| Crystal | Symmetry | System | observed | Theory | Remark | Result |
|---|---|---|---|---|---|---|
| Ni3K2Ge5O14 | P-1, no. 2 | temperature: 300 | - | Boltzmann equation in PET-OMat, on a structure that the potential relaxed and DFT didn't | - | isotropic average of the lattice thermal conductivity κ_l at 300 K from MLP-based BTE calculations 1.39 W/mK; lattice thermal conductivity along the most conductive direction at 300 K from the Boltzmann transport equation with a machine-learned potential 1.71 W/mK; lowest principal lattice thermal conductivity (LTC) at 300 K from a phonon BTE calculation with a machine learning potential (MLP) 0.98 W/mK; ratio of maximum to minimum directional lattice thermal conductivity at 300 K from the Boltzmann transport equation with a machine learning interatomic potential 1.75; orientation-averaged phonon thermal conductivity at 300 K excluding phonon-isotope scattering (BTE with MLIP force constants) 1.39 W/mK; mean ratio of phonon linewidth to phonon frequency at 300 K from the Boltzmann equation with MLIP force constants 4.67 % |
| zinc metatitanate | R3c, no. 161 | temperature: 300 | - | Boltzmann equation in PET-MAD, on a structure that the potential relaxed and DFT didn't | - | isotropic average of the lattice thermal conductivity κ_l at 300 K from MLP-based BTE calculations 5.32 W/mK; lattice thermal conductivity along the most conductive direction at 300 K from the Boltzmann transport equation with a machine-learned potential 5.58 W/mK; lowest principal lattice thermal conductivity (LTC) at 300 K from a phonon BTE calculation with a machine learning potential (MLP) 5.18 W/mK; ratio of maximum to minimum directional lattice thermal conductivity at 300 K from the Boltzmann transport equation with a machine learning interatomic potential 1.08; orientation-averaged phonon thermal conductivity at 300 K excluding phonon-isotope scattering (BTE with MLIP force constants) 5.37 W/mK; mean ratio of phonon linewidth to phonon frequency at 300 K from the Boltzmann equation with MLIP force constants 3.34 % |
| ZnCu2SiTe2S2 | Fmm2, no. 42 | temperature: 300 | - | Boltzmann equation in PET-MAD, on a structure that the potential relaxed and DFT didn't | - | isotropic average of the lattice thermal conductivity κ_l at 300 K from MLP-based BTE calculations 5.57 W/mK; lattice thermal conductivity along the most conductive direction at 300 K from the Boltzmann transport equation with a machine-learned potential 6.15 W/mK; lowest principal lattice thermal conductivity (LTC) at 300 K from a phonon BTE calculation with a machine learning potential (MLP) 5.28 W/mK; ratio of maximum to minimum directional lattice thermal conductivity at 300 K from the Boltzmann transport equation with a machine learning interatomic potential 1.16; orientation-averaged phonon thermal conductivity at 300 K excluding phonon-isotope scattering (BTE with MLIP force constants) 5.67 W/mK; mean ratio of phonon linewidth to phonon frequency at 300 K from the Boltzmann equation with MLIP force constants 2.20 % |
| LuYO2S | P3m1 | temperature: 300 | - | Boltzmann equation in PET-MAD, on a structure that the potential relaxed and DFT didn't | - | isotropic average of the lattice thermal conductivity κ_l at 300 K from MLP-based BTE calculations 12.29 W/mK; lattice thermal conductivity along the most conductive direction at 300 K from the Boltzmann transport equation with a machine-learned potential 13.81 W/mK; lowest principal lattice thermal conductivity (LTC) at 300 K from a phonon BTE calculation with a machine learning potential (MLP) 9.23 W/mK; ratio of maximum to minimum directional lattice thermal conductivity at 300 K from the Boltzmann transport equation with a machine learning interatomic potential 1.50; orientation-averaged phonon thermal conductivity at 300 K excluding phonon-isotope scattering (BTE with MLIP force constants) 12.32 W/mK; mean ratio of phonon linewidth to phonon frequency at 300 K from the Boltzmann equation with MLIP force constants 1.16 % |
| HgCa4Se5 | R3m, no. 160 | temperature: 300 | - | Boltzmann equation in PET-MAD, on a structure that the potential relaxed and DFT didn't | - | isotropic average of the lattice thermal conductivity κ_l at 300 K from MLP-based BTE calculations 1.61 W/mK; lattice thermal conductivity along the most conductive direction at 300 K from the Boltzmann transport equation with a machine-learned potential 2.07 W/mK; lowest principal lattice thermal conductivity (LTC) at 300 K from a phonon BTE calculation with a machine learning potential (MLP) 0.68 W/mK; ratio of maximum to minimum directional lattice thermal conductivity at 300 K from the Boltzmann transport equation with a machine learning interatomic potential 3.06; orientation-averaged phonon thermal conductivity at 300 K excluding phonon-isotope scattering (BTE with MLIP force constants) 1.63 W/mK; mean ratio of phonon linewidth to phonon frequency at 300 K from the Boltzmann equation with MLIP force constants 4.07 % |
| NaPN2 | I-42d, no. 122 | temperature: 300 | - | Boltzmann equation in PET-MAD, on a structure that the potential relaxed and DFT didn't | - | isotropic average of the lattice thermal conductivity κ_l at 300 K from MLP-based BTE calculations 14.69 W/mK; lattice thermal conductivity along the most conductive direction at 300 K from the Boltzmann transport equation with a machine-learned potential 16.39 W/mK; lowest principal lattice thermal conductivity (LTC) at 300 K from a phonon BTE calculation with a machine learning potential (MLP) 11.30 W/mK; ratio of maximum to minimum directional lattice thermal conductivity at 300 K from the Boltzmann transport equation with a machine learning interatomic potential 1.45; orientation-averaged phonon thermal conductivity at 300 K excluding phonon-isotope scattering (BTE with MLIP force constants) 14.70 W/mK; mean ratio of phonon linewidth to phonon frequency at 300 K from the Boltzmann equation with MLIP force constants 1.45 % |
| MoVCrO7 | P-1, no. 2 | temperature: 300, grain: 50 | - | Boltzmann equation in PET-OMat, on a structure that the potential relaxed and DFT didn't | without scattering by spins | isotropic average of the lattice thermal conductivity κ_l at 300 K from MLP-based BTE calculations 2.94 W/mK; lattice thermal conductivity along the most conductive direction at 300 K from the Boltzmann transport equation with a machine-learned potential 4.05 W/mK; lowest principal lattice thermal conductivity (LTC) at 300 K from a phonon BTE calculation with a machine learning potential (MLP) 2.10 W/mK; ratio of maximum to minimum directional lattice thermal conductivity at 300 K from the Boltzmann transport equation with a machine learning interatomic potential 1.93; orientation-averaged phonon thermal conductivity at 300 K excluding phonon-isotope scattering (BTE with MLIP force constants) 2.96 W/mK; lattice thermal conductivity along the a axis at 300 K from the Boltzmann transport equation with a machine learning interatomic potential 3.88 W/mK |
| TaCu2RbTe4 | Ama2, no. 40 | temperature: 300 | - | Boltzmann equation in PET-MAD, on a structure that the potential relaxed and DFT didn't | - | isotropic average of the lattice thermal conductivity κ_l at 300 K from MLP-based BTE calculations 0.37 W/mK; lattice thermal conductivity along the most conductive direction at 300 K from the Boltzmann transport equation with a machine-learned potential 0.58 W/mK; lowest principal lattice thermal conductivity (LTC) at 300 K from a phonon BTE calculation with a machine learning potential (MLP) 0.22 W/mK; ratio of maximum to minimum directional lattice thermal conductivity at 300 K from the Boltzmann transport equation with a machine learning interatomic potential 2.69; orientation-averaged phonon thermal conductivity at 300 K excluding phonon-isotope scattering (BTE with MLIP force constants) 0.37 W/mK; mean ratio of phonon linewidth to phonon frequency at 300 K from the Boltzmann equation with MLIP force constants 5.35 % |
| Lu2Sn2O7 | Fd-3m | temperature: 300 | - | Boltzmann equation in PET-MAD, on a structure that the potential relaxed and DFT didn't | - | isotropic average of the lattice thermal conductivity κ_l at 300 K from MLP-based BTE calculations 3.25 W/mK; lattice thermal conductivity along the most conductive direction at 300 K from the Boltzmann transport equation with a machine-learned potential 3.25 W/mK; lowest principal lattice thermal conductivity (LTC) at 300 K from a phonon BTE calculation with a machine learning potential (MLP) 3.25 W/mK; ratio of maximum to minimum directional lattice thermal conductivity at 300 K from the Boltzmann transport equation with a machine learning interatomic potential 1.00; orientation-averaged phonon thermal conductivity at 300 K excluding phonon-isotope scattering (BTE with MLIP force constants) 3.26 W/mK; mean ratio of phonon linewidth to phonon frequency at 300 K from the Boltzmann equation with MLIP force constants 3.33 % |
| MgHg2ZnTe4 | I-4 | temperature: 300 | - | Boltzmann equation in PET-MAD, on a structure that the potential relaxed and DFT didn't | - | isotropic average of the lattice thermal conductivity κ_l at 300 K from MLP-based BTE calculations 1.33 W/mK; lattice thermal conductivity along the most conductive direction at 300 K from the Boltzmann transport equation with a machine-learned potential 1.39 W/mK; lowest principal lattice thermal conductivity (LTC) at 300 K from a phonon BTE calculation with a machine learning potential (MLP) 1.30 W/mK; ratio of maximum to minimum directional lattice thermal conductivity at 300 K from the Boltzmann transport equation with a machine learning interatomic potential 1.06; orientation-averaged phonon thermal conductivity at 300 K excluding phonon-isotope scattering (BTE with MLIP force constants) 1.34 W/mK; mean ratio of phonon linewidth to phonon frequency at 300 K from the Boltzmann equation with MLIP force constants 3.10 % |
| Cd4ZnS5 | I-4 | temperature: 300 | - | Boltzmann equation in PET-MAD, on a structure that the potential relaxed and DFT didn't | - | isotropic average of the lattice thermal conductivity κ_l at 300 K from MLP-based BTE calculations 7.84 W/mK; lattice thermal conductivity along the most conductive direction at 300 K from the Boltzmann transport equation with a machine-learned potential 7.98 W/mK; lowest principal lattice thermal conductivity (LTC) at 300 K from a phonon BTE calculation with a machine learning potential (MLP) 7.57 W/mK; ratio of maximum to minimum directional lattice thermal conductivity at 300 K from the Boltzmann transport equation with a machine learning interatomic potential 1.06; orientation-averaged phonon thermal conductivity at 300 K excluding phonon-isotope scattering (BTE with MLIP force constants) 8.05 W/mK; mean ratio of phonon linewidth to phonon frequency at 300 K from the Boltzmann equation with MLIP force constants 0.99 % |
| SrSiO3 | C2/c | temperature: 300 | - | Boltzmann equation in PET-MAD, on a structure that the potential relaxed and DFT didn't | - | isotropic average of the lattice thermal conductivity κ_l at 300 K from MLP-based BTE calculations 2.53 W/mK; lattice thermal conductivity along the most conductive direction at 300 K from the Boltzmann transport equation with a machine-learned potential 2.77 W/mK; lowest principal lattice thermal conductivity (LTC) at 300 K from a phonon BTE calculation with a machine learning potential (MLP) 2.41 W/mK; ratio of maximum to minimum directional lattice thermal conductivity at 300 K from the Boltzmann transport equation with a machine learning interatomic potential 1.15; orientation-averaged phonon thermal conductivity at 300 K excluding phonon-isotope scattering (BTE with MLIP force constants) 2.54 W/mK; mean ratio of phonon linewidth to phonon frequency at 300 K from the Boltzmann equation with MLIP force constants 2.24 % |
| Cd2GeSiP4 | I-4, no. 82 | temperature: 300 | - | Boltzmann equation in PET-MAD, on a structure that the potential relaxed and DFT didn't | - | isotropic average of the lattice thermal conductivity κ_l at 300 K from MLP-based BTE calculations 11.28 W/mK; lattice thermal conductivity along the most conductive direction at 300 K from the Boltzmann transport equation with a machine-learned potential 11.31 W/mK; lowest principal lattice thermal conductivity (LTC) at 300 K from a phonon BTE calculation with a machine learning potential (MLP) 11.27 W/mK; ratio of maximum to minimum directional lattice thermal conductivity at 300 K from the Boltzmann transport equation with a machine learning interatomic potential 1.00; orientation-averaged phonon thermal conductivity at 300 K excluding phonon-isotope scattering (BTE with MLIP force constants) 11.54 W/mK; mean ratio of phonon linewidth to phonon frequency at 300 K from the Boltzmann equation with MLIP force constants 1.00 % |
| cadmium telluride | F-43m, no. 216 | temperature: 300 | thermal conductivity 0.06 W/(cm K), or 6 W/(m K) (300 K) | Boltzmann equation in PET-MAD, on a structure that the potential relaxed and DFT didn't | - | isotropic average of the lattice thermal conductivity κ_l at 300 K from MLP-based BTE calculations 5.75 W/mK; lattice thermal conductivity along the most conductive direction at 300 K from the Boltzmann transport equation with a machine-learned potential 5.75 W/mK; lowest principal lattice thermal conductivity (LTC) at 300 K from a phonon BTE calculation with a machine learning potential (MLP) 5.75 W/mK; orientation-averaged phonon thermal conductivity at 300 K excluding phonon-isotope scattering (BTE with MLIP force constants) 5.86 W/mK; mean ratio of phonon linewidth to phonon frequency at 300 K from the Boltzmann equation with MLIP force constants 3.11 %; off-diagonal fraction κ_OD/κ_L at 300 K (phonon Boltzmann transport, MLFF) 2.09 % |
| SnHfO4 | Cmmm, no. 65 | temperature: 300 | - | Boltzmann equation in PET-MAD, on a structure that the potential relaxed and DFT didn't | - | isotropic average of the lattice thermal conductivity κ_l at 300 K from MLP-based BTE calculations 32.21 W/mK; lattice thermal conductivity along the most conductive direction at 300 K from the Boltzmann transport equation with a machine-learned potential 44.21 W/mK; lowest principal lattice thermal conductivity (LTC) at 300 K from a phonon BTE calculation with a machine learning potential (MLP) 25.32 W/mK; ratio of maximum to minimum directional lattice thermal conductivity at 300 K from the Boltzmann transport equation with a machine learning interatomic potential 1.75; orientation-averaged phonon thermal conductivity at 300 K excluding phonon-isotope scattering (BTE with MLIP force constants) 32.85 W/mK; mean ratio of phonon linewidth to phonon frequency at 300 K from the Boltzmann equation with MLIP force constants 1.04 % |
| La6WO12 | R-3 | temperature: 300 | - | Boltzmann equation in PET-MAD, on a structure that the potential relaxed and DFT didn't | - | isotropic average of the lattice thermal conductivity κ_l at 300 K from MLP-based BTE calculations 2.75 W/mK; lattice thermal conductivity along the most conductive direction at 300 K from the Boltzmann transport equation with a machine-learned potential 3.12 W/mK; lowest principal lattice thermal conductivity (LTC) at 300 K from a phonon BTE calculation with a machine learning potential (MLP) 2.56 W/mK; ratio of maximum to minimum directional lattice thermal conductivity at 300 K from the Boltzmann transport equation with a machine learning interatomic potential 1.22; orientation-averaged phonon thermal conductivity at 300 K excluding phonon-isotope scattering (BTE with MLIP force constants) 2.75 W/mK; mean ratio of phonon linewidth to phonon frequency at 300 K from the Boltzmann equation with MLIP force constants 3.50 % |
| Sn3Ca2O8 | C2/m, no. 12 | temperature: 300 | - | Boltzmann equation in PET-MAD, on a structure that the potential relaxed and DFT didn't | - | isotropic average of the lattice thermal conductivity κ_l at 300 K from MLP-based BTE calculations 9.86 W/mK; lattice thermal conductivity along the most conductive direction at 300 K from the Boltzmann transport equation with a machine-learned potential 11.61 W/mK; lowest principal lattice thermal conductivity (LTC) at 300 K from a phonon BTE calculation with a machine learning potential (MLP) 6.36 W/mK; ratio of maximum to minimum directional lattice thermal conductivity at 300 K from the Boltzmann transport equation with a machine learning interatomic potential 1.83; orientation-averaged phonon thermal conductivity at 300 K excluding phonon-isotope scattering (BTE with MLIP force constants) 10.06 W/mK; mean ratio of phonon linewidth to phonon frequency at 300 K from the Boltzmann equation with MLIP force constants 1.30 % |
| HfSi2O6 | C2/c, no. 15 | temperature: 300, grain: 20 | - | Boltzmann equation in PET-MAD, on a structure that the potential relaxed and DFT didn't | - | isotropic average of the lattice thermal conductivity κ_l at 300 K from MLP-based BTE calculations 8.57 W/mK; lattice thermal conductivity along the most conductive direction at 300 K from the Boltzmann transport equation with a machine-learned potential 12.05 W/mK; lowest principal lattice thermal conductivity (LTC) at 300 K from a phonon BTE calculation with a machine learning potential (MLP) 6.35 W/mK; ratio of maximum to minimum directional lattice thermal conductivity at 300 K from the Boltzmann transport equation with a machine learning interatomic potential 1.90; orientation-averaged phonon thermal conductivity at 300 K excluding phonon-isotope scattering (BTE with MLIP force constants) 8.60 W/mK; mean ratio of phonon linewidth to phonon frequency at 300 K from the Boltzmann equation with MLIP force constants 1.29 % |
| Cu5O2(AsO4)2 | P-1 | temperature: 300 | - | Boltzmann equation in PET-OMat, on a structure that the potential relaxed and DFT didn't | without scattering by spins | isotropic average of the lattice thermal conductivity κ_l at 300 K from MLP-based BTE calculations 2.71 W/mK; lattice thermal conductivity along the most conductive direction at 300 K from the Boltzmann transport equation with a machine-learned potential 4.19 W/mK; lowest principal lattice thermal conductivity (LTC) at 300 K from a phonon BTE calculation with a machine learning potential (MLP) 1.26 W/mK; ratio of maximum to minimum directional lattice thermal conductivity at 300 K from the Boltzmann transport equation with a machine learning interatomic potential 3.33; orientation-averaged phonon thermal conductivity at 300 K excluding phonon-isotope scattering (BTE with MLIP force constants) 2.71 W/mK; lattice thermal conductivity along the a axis at 300 K from the Boltzmann transport equation with a machine learning interatomic potential 3.47 W/mK |
| MnNiCuO4 | P4_322, no. 95 | temperature: 300, grain: 20 | - | Boltzmann equation in PET-OMat, on a structure that the potential relaxed and DFT didn't | without scattering by spins | isotropic average of the lattice thermal conductivity κ_l at 300 K from MLP-based BTE calculations 7.72 W/mK; lattice thermal conductivity along the most conductive direction at 300 K from the Boltzmann transport equation with a machine-learned potential 8.20 W/mK; lowest principal lattice thermal conductivity (LTC) at 300 K from a phonon BTE calculation with a machine learning potential (MLP) 7.48 W/mK; ratio of maximum to minimum directional lattice thermal conductivity at 300 K from the Boltzmann transport equation with a machine learning interatomic potential 1.10; orientation-averaged phonon thermal conductivity at 300 K excluding phonon-isotope scattering (BTE with MLIP force constants) 7.77 W/mK; lattice thermal conductivity along the a axis at 300 K from the Boltzmann transport equation with a machine learning interatomic potential 7.48 W/mK |
| MnCa2O3 | P-3m1, no. 164 | temperature: 300 | - | Boltzmann equation in PET-OMat, on a structure that the potential relaxed and DFT didn't | - | isotropic average of the lattice thermal conductivity κ_l at 300 K from MLP-based BTE calculations 7.06 W/mK; lattice thermal conductivity along the most conductive direction at 300 K from the Boltzmann transport equation with a machine-learned potential 7.64 W/mK; lowest principal lattice thermal conductivity (LTC) at 300 K from a phonon BTE calculation with a machine learning potential (MLP) 5.90 W/mK; ratio of maximum to minimum directional lattice thermal conductivity at 300 K from the Boltzmann transport equation with a machine learning interatomic potential 1.30; orientation-averaged phonon thermal conductivity at 300 K excluding phonon-isotope scattering (BTE with MLIP force constants) 7.13 W/mK; mean ratio of phonon linewidth to phonon frequency at 300 K from the Boltzmann equation with MLIP force constants 3.36 % |
| Sr2Ge3O8 | P6_3mc, no. 186 | temperature: 300 | - | Boltzmann equation in PET-MAD, on a structure that the potential relaxed and DFT didn't | - | isotropic average of the lattice thermal conductivity κ_l at 300 K from MLP-based BTE calculations 2.97 W/mK; lattice thermal conductivity along the most conductive direction at 300 K from the Boltzmann transport equation with a machine-learned potential 3.17 W/mK; lowest principal lattice thermal conductivity (LTC) at 300 K from a phonon BTE calculation with a machine learning potential (MLP) 2.57 W/mK; ratio of maximum to minimum directional lattice thermal conductivity at 300 K from the Boltzmann transport equation with a machine learning interatomic potential 1.23; orientation-averaged phonon thermal conductivity at 300 K excluding phonon-isotope scattering (BTE with MLIP force constants) 2.99 W/mK; mean ratio of phonon linewidth to phonon frequency at 300 K from the Boltzmann equation with MLIP force constants 3.25 % |
| calcite-type ScBO3 | R-3c | temperature: 300 | thermal conductivity 23 W/(m K) (along c, 300 K, absolute steady-state longitudinal heat flow) | Boltzmann equation in PET-MAD, on a structure that the potential relaxed and DFT didn't | - | isotropic average of the lattice thermal conductivity κ_l at 300 K from MLP-based BTE calculations 16.48 W/mK; lattice thermal conductivity along the most conductive direction at 300 K from the Boltzmann transport equation with a machine-learned potential 17.09 W/mK; lowest principal lattice thermal conductivity (LTC) at 300 K from a phonon BTE calculation with a machine learning potential (MLP) 16.18 W/mK; ratio of maximum to minimum directional lattice thermal conductivity at 300 K from the Boltzmann transport equation with a machine learning interatomic potential 1.06; orientation-averaged phonon thermal conductivity at 300 K excluding phonon-isotope scattering (BTE with MLIP force constants) 16.63 W/mK; mean ratio of phonon linewidth to phonon frequency at 300 K from the Boltzmann equation with MLIP force constants 1.24 % |
| AgCdInPo3 | Cm | temperature: 300 | - | Boltzmann equation in PET-MAD, on a structure that the potential relaxed and DFT didn't | without scattering by electrons; metallic, and in good metals electrons carry most of the heat; the lattice part leaves out scattering by electrons, so may be too high | isotropic average of the lattice thermal conductivity κ_l at 300 K from MLP-based BTE calculations 1.84 W/mK; lattice thermal conductivity along the most conductive direction at 300 K from the Boltzmann transport equation with a machine-learned potential 1.98 W/mK; lowest principal lattice thermal conductivity (LTC) at 300 K from a phonon BTE calculation with a machine learning potential (MLP) 1.74 W/mK; ratio of maximum to minimum directional lattice thermal conductivity at 300 K from the Boltzmann transport equation with a machine learning interatomic potential 1.13; orientation-averaged phonon thermal conductivity at 300 K excluding phonon-isotope scattering (BTE with MLIP force constants) 1.84 W/mK; lattice thermal conductivity along the a axis at 300 K from the Boltzmann transport equation with a machine learning interatomic potential 1.93 W/mK |
| Hf2Ba3O7 | I4/mmm, no. 139 | temperature: 300 | - | Boltzmann equation in PET-MAD, on a structure that the potential relaxed and DFT didn't | - | isotropic average of the lattice thermal conductivity κ_l at 300 K from MLP-based BTE calculations 4.38 W/mK; lattice thermal conductivity along the most conductive direction at 300 K from the Boltzmann transport equation with a machine-learned potential 5.17 W/mK; lowest principal lattice thermal conductivity (LTC) at 300 K from a phonon BTE calculation with a machine learning potential (MLP) 2.80 W/mK; ratio of maximum to minimum directional lattice thermal conductivity at 300 K from the Boltzmann transport equation with a machine learning interatomic potential 1.85; orientation-averaged phonon thermal conductivity at 300 K excluding phonon-isotope scattering (BTE with MLIP force constants) 4.39 W/mK; mean ratio of phonon linewidth to phonon frequency at 300 K from the Boltzmann equation with MLIP force constants 2.61 % |
| aragonite-type lanthanum borate | - | temperature: 300 | - | Boltzmann equation in PET-MAD, on a structure that the potential relaxed and DFT didn't | - | isotropic average of the lattice thermal conductivity κ_l at 300 K from MLP-based BTE calculations 3.33 W/mK; lattice thermal conductivity along the most conductive direction at 300 K from the Boltzmann transport equation with a machine-learned potential 3.46 W/mK; lowest principal lattice thermal conductivity (LTC) at 300 K from a phonon BTE calculation with a machine learning potential (MLP) 3.18 W/mK; ratio of maximum to minimum directional lattice thermal conductivity at 300 K from the Boltzmann transport equation with a machine learning interatomic potential 1.09; orientation-averaged phonon thermal conductivity at 300 K excluding phonon-isotope scattering (BTE with MLIP force constants) 3.54 W/mK; mean ratio of phonon linewidth to phonon frequency at 300 K from the Boltzmann equation with MLIP force constants 2.73 % |
| ZnNiGeO4 | P4122 | temperature: 300 | - | Boltzmann equation in PET-OMat, on a structure that the potential relaxed and DFT didn't | without scattering by spins | isotropic average of the lattice thermal conductivity κ_l at 300 K from MLP-based BTE calculations 16.48 W/mK; lattice thermal conductivity along the most conductive direction at 300 K from the Boltzmann transport equation with a machine-learned potential 17.57 W/mK; lowest principal lattice thermal conductivity (LTC) at 300 K from a phonon BTE calculation with a machine learning potential (MLP) 15.93 W/mK; ratio of maximum to minimum directional lattice thermal conductivity at 300 K from the Boltzmann transport equation with a machine learning interatomic potential 1.10; orientation-averaged phonon thermal conductivity at 300 K excluding phonon-isotope scattering (BTE with MLIP force constants) 16.88 W/mK; lattice thermal conductivity along the a axis at 300 K from the Boltzmann transport equation with a machine learning interatomic potential 15.93 W/mK |
| orthorhombic ZnGeN2 | Pna21 | temperature: 300 | - | Boltzmann equation in PET-MAD, on a structure that the potential relaxed and DFT didn't | - | isotropic average of the lattice thermal conductivity κ_l at 300 K from MLP-based BTE calculations 68.33 W/mK; lattice thermal conductivity along the most conductive direction at 300 K from the Boltzmann transport equation with a machine-learned potential 73.13 W/mK; lowest principal lattice thermal conductivity (LTC) at 300 K from a phonon BTE calculation with a machine learning potential (MLP) 64.08 W/mK; ratio of maximum to minimum directional lattice thermal conductivity at 300 K from the Boltzmann transport equation with a machine learning interatomic potential 1.14; orientation-averaged phonon thermal conductivity at 300 K excluding phonon-isotope scattering (BTE with MLIP force constants) 74.51 W/mK; mean ratio of phonon linewidth to phonon frequency at 300 K from the Boltzmann equation with MLIP force constants 0.71 % |
| BeAg2SiTe4 | I-4, no. 82 | temperature: 300 | - | Boltzmann equation in PET-OMAD, on a structure that the potential relaxed and DFT didn't | - | isotropic average of the lattice thermal conductivity κ_l at 300 K from MLP-based BTE calculations 1.78 W/mK; lattice thermal conductivity along the most conductive direction at 300 K from the Boltzmann transport equation with a machine-learned potential 1.85 W/mK; lowest principal lattice thermal conductivity (LTC) at 300 K from a phonon BTE calculation with a machine learning potential (MLP) 1.66 W/mK; ratio of maximum to minimum directional lattice thermal conductivity at 300 K from the Boltzmann transport equation with a machine learning interatomic potential 1.11; orientation-averaged phonon thermal conductivity at 300 K excluding phonon-isotope scattering (BTE with MLIP force constants) 1.80 W/mK; mean ratio of phonon linewidth to phonon frequency at 300 K from the Boltzmann equation with MLIP force constants 2.54 % |
| CaTi(BO3)2 | R-3 | temperature: 300 | - | Boltzmann equation in PET-MAD, on a structure that the potential relaxed and DFT didn't | - | isotropic average of the lattice thermal conductivity κ_l at 300 K from MLP-based BTE calculations 8.74 W/mK; lattice thermal conductivity along the most conductive direction at 300 K from the Boltzmann transport equation with a machine-learned potential 9.81 W/mK; lowest principal lattice thermal conductivity (LTC) at 300 K from a phonon BTE calculation with a machine learning potential (MLP) 6.59 W/mK; ratio of maximum to minimum directional lattice thermal conductivity at 300 K from the Boltzmann transport equation with a machine learning interatomic potential 1.49; orientation-averaged phonon thermal conductivity at 300 K excluding phonon-isotope scattering (BTE with MLIP force constants) 8.86 W/mK; mean ratio of phonon linewidth to phonon frequency at 300 K from the Boltzmann equation with MLIP force constants 1.49 % |
| chromium vanadate | Cmcm, no. 63 | temperature: 300, grain: 50 | - | Boltzmann equation in PET-OMat, on a structure that the potential relaxed and DFT didn't | - | isotropic average of the lattice thermal conductivity κ_l at 300 K from MLP-based BTE calculations 23.12 W/mK; lattice thermal conductivity along the most conductive direction at 300 K from the Boltzmann transport equation with a machine-learned potential 24.71 W/mK; lowest principal lattice thermal conductivity (LTC) at 300 K from a phonon BTE calculation with a machine learning potential (MLP) 21.17 W/mK; ratio of maximum to minimum directional lattice thermal conductivity at 300 K from the Boltzmann transport equation with a machine learning interatomic potential 1.17; orientation-averaged phonon thermal conductivity at 300 K excluding phonon-isotope scattering (BTE with MLIP force constants) 23.24 W/mK; mean ratio of phonon linewidth to phonon frequency at 300 K from the Boltzmann equation with MLIP force constants 0.71 % |
| AgLuTe2 | P3m1, no. 156 | temperature: 300 | - | Boltzmann equation in PET-MAD, on a structure that the potential relaxed and DFT didn't | - | isotropic average of the lattice thermal conductivity κ_l at 300 K from MLP-based BTE calculations 0.665 W/mK; lattice thermal conductivity along the most conductive direction at 300 K from the Boltzmann transport equation with a machine-learned potential 0.76 W/mK; lowest principal lattice thermal conductivity (LTC) at 300 K from a phonon BTE calculation with a machine learning potential (MLP) 0.47 W/mK; ratio of maximum to minimum directional lattice thermal conductivity at 300 K from the Boltzmann transport equation with a machine learning interatomic potential 1.64; orientation-averaged phonon thermal conductivity at 300 K excluding phonon-isotope scattering (BTE with MLIP force constants) 0.67 W/mK; mean ratio of phonon linewidth to phonon frequency at 300 K from the Boltzmann equation with MLIP force constants 6.70 % |